With SevenNet-0 (machine-learned potential), we obtain for Mg2Zn3Se3Te2 in R3m an elastic stiffness coefficient c$_{44}$ of 15.87 GPa, a polycrystalline Poisson's ratio ν (Hill average) of 0.327, a longitudinal sound speed in the polycrystalline material of 3.978 km s⁻¹, a transverse sound velocity v$_t$ of the polycrystalline aggregate of 2.018 km s⁻¹ and a θ$_D$^el of 223.3 K. With MVS, we obtain for ZrBi$_2$CaO$_6$ in R3 a threshold energy for strong absorption (10 per micrometer) of 3.870 eV, a R at 589 nm of 16.00 %, a n(589 nm) of 2.333, an extinction coefficient at 589 nm of 0.000, a n(193 nm) of 2.466 and an extinction coefficient at 193 nm of 1.457. Calculations on BiSnCd$_2$Au in P3m1 with hybrid DFT (HSE06) yield a computed band gap E$_g$ of 0.00 eV. With hybrid DFT (HSE06), we obtain for Al$_5$NPAs$_3$ in R3m (pressure: 3 GPa) a computed band gap E$_g$ of 0.66 eV. Calculations on Pb$_2$AgAu$_2$Co$_3$ in Amm2 with DFT (r2SCAN) yield a ΔE$_f$ of 0.33 eV atom⁻¹. With DFT (r2SCAN), we obtain for tetrataenite (FeNi) (ε = +3% along [100], all other strain components zero) (remark: not the ground state) a density of states within about 0.4 eV of the Fermi energy of 0.845 states/eV per atom, a spin polarization around the Fermi energy of 4.99 % and a largest on-site spin moment of 2.997 μB. In the lab, unstrained FeNi (alloy, Fm-3m) shows an ordered moment of 2.6 μB (for Fe, neutron diffuse scattering). With vdW-DF-cx, we obtain for α-plumbous oxide in P4/nmm (shear strain of +4.5% between the [100] and [001] directions) a hole effective mass m$_h$* harmonically averaged over directions of 3.778 m_0, an energy difference ΔE with respect to the unstrained lattice of 2.230 meV per atom and a shear stress of 0.759 GPa. With DFT (r2SCAN), we obtain for HfTi5Sn4 in P4/m (-0.75% biaxial strain in the (001) plane) a density of states within about 0.2 eV of the Fermi energy of 0.827 states/eV per atom, an energy difference ΔE with respect to the unstrained lattice of 1.380 meV per atom and a mean biaxial stress (tension positive) of -1.374 GPa. Calculations on CsGeF$_3$ in R3c with DFT (PBEsol) yield an electron band mass of 1.09 m_0. With DFT (PBEsol), we obtain for CoBa$_2$B$_2$O$_6$ in R$\bar{3}$m a ΔE$_f$ of -2.42 eV atom⁻¹. Calculations on AgBGe$_4$N$_4$ in P$\bar{4}$3m with hybrid DFT (HSE06) yield a computed band gap E$_g$ of 2.17 eV. With MACE-MPA-0 (machine-learned potential), we obtain for Nb3Ru2Mo4 in P-3m1 an elastic stiffness coefficient c$_{44}$ of 84.31 GPa, a polycrystalline Poisson's ratio ν (Hill average) of 0.372, a longitudinal sound speed in the polycrystalline material of 6.165 km s⁻¹, a transverse sound velocity v$_t$ of the polycrystalline aggregate of 2.779 km s⁻¹ and a θ$_D$^el of 369.4 K. With r²SCAN+D3(BJ), we obtain for Ge2H4O2SSe in Pc (at 3 GPa) a hole effective mass m$_h$* harmonically averaged over directions of 1.043 m_0. With MS0, we obtain for Cd$_3$PbSSe$_3$ in P3m1 (remark: doubtful: it includes the strain energy of another functional's geometry) a ΔE$_f$ of -0.52 eV atom⁻¹. With hybrid DFT (HSE06), we obtain for Mn$_3$CuSr$_2$P$_4$ in P$\bar{4}$m2 a computed band gap E$_g$ of 0.00 eV. With PBEsol+DMFT, we obtain for Sn$_2$InCo$_4$Sb in I4/mmm a largest long-lived d-shell local moment in the paramagnetic state of 0.202 μB, an instantaneous d-shell moment (maximum over sites) of 1.344 μB and a m*/m$_{band}$ of 1.419. With GFN1-xTB (tight binding), we obtain for ZrSe3 in Cmcm (at 4.5 GPa) a volume of 20.2 Å^3/atom. As measured, ZrSe3 (P21/m) at ambient pressure has a volume of 23.74 Å³/atom (diffraction). With DFT (r2SCAN), we obtain for AgSr$_5$ in P4/mmm a volume of 46.5 Å^3/atom. With DFT-LDA, we obtain for CuZrMg$_2$ in I4/mmm a density of states within about 0.2 eV of the Fermi energy of 0.496 states/eV per atom. Calculations on CuNi in P3m1 (pressure: 4 GPa) with PET-OMat-S (machine-learned potential) yield a volume of 11.0 Å^3/atom. With DFT (PBEsol), we obtain for NaGe$_6$ in Cmcm a volume of 22.1 Å^3/atom. With PET-MAD-S 1.6 (machine-learned potential), we obtain for AlGa$_3$NP$_3$ in R3m an elastic stiffness coefficient c$_{44}$ of 49.94 GPa, a polycrystalline Poisson's ratio ν (Hill average) of 0.261, a calculated Vickers hardness (empirical relation) of 8.071 GPa, a longitudinal sound speed in the polycrystalline material of 6.463 km s⁻¹, a transverse sound velocity v$_t$ of the polycrystalline aggregate of 3.675 km s⁻¹ and a θ$_D$^el of 464.1 K. Calculations on Pb2CdSnSe4 in Cmmm with DFT (r2SCAN) yield a volume of 27.4 Å^3/atom. Calculations on C6H8N2Te2 in P21/c (at 4.5 GPa) with v2-sregTM yield a density of states within about 0.4 eV of the Fermi energy of 0.089 states/eV per atom.